{"formula": "ordered Cd0.2Zn0.8Te", "sg": "P3m1, #156", "case": "under biaxial strain of +2% in the (0001) plane, other dimensions fixed", "xc": "r2SCAN", "theoretical band gap [eV]": 1.32}
{"formula": "MoP", "sg": "P-6m2", "case": "+1% biaxial strain in the (0001) plane", "xc": "LDA", "theoretical band gap [eV]": 0.00, "measured": "unstrained MoP (P-6m2): band gap = 0 eV (a metal, no gap)"}
{"formula": "Hf2Rh3Sc", "sg": "P4/mmm, #123", "xc": "HISS", "theoretical band gap [eV]": 0.00}
{"formula": "BaCsN3O6", "sg": "R3, #146", "xc": "HSE06", "theoretical band gap [eV]": 4.37}
{"formula": "CCrFe2Sn", "sg": "P4/mmm, #123", "case": "uniaxial [001] strain of +1.5%", "xc": "HSE06", "theoretical band gap [eV]": 0.00}
{"formula": "AuSr2", "sg": "Cmce, #64", "case": "lattice parameters set to Ba2Au values", "xc": "HSE06", "theoretical band gap [eV]": 0.00}
{"formula": "BPt2", "sg": "P63/mmc, #194", "case": "under biaxial strain of +2.25% in the (0001) plane, other dimensions fixed", "xc": "PBEsol+SOC", "theoretical band gap [eV]": 0.00}
{"formula": "Cl6FeLi", "sg": "P-1, #2", "case": "lattice parameters set to LiRuCl6 values", "xc": "HSE06", "theoretical band gap [eV]": 0.93}
{"formula": "Li2PbGeS3Se", "sg": "Cm", "case": "-1% biaxial strain in the (010) plane", "xc": "HSE06", "theoretical band gap [eV]": 2.79}
{"formula": "GeZr3", "sg": "Pm-3m, #221", "case": "lattice parameters set to Ti3Ge values", "xc": "vdW-DF-C09", "theoretical band gap [eV]": 0.00, "measured": "unstrained GeZr3 (tP32 (Ti3P), P42/n): band gap = 0 eV (a metal, no gap)"}
{"formula": "MgSSe4Zn4", "sg": "R3m, #160", "case": "at 4.5 GPa", "xc": "PBEsol+U", "theoretical band gap [eV]": 1.81}
{"formula": "BeMg3Te4", "sg": "Cm", "xc": "DD-r²SCANH+SOC", "theoretical band gap [eV]": 3.50}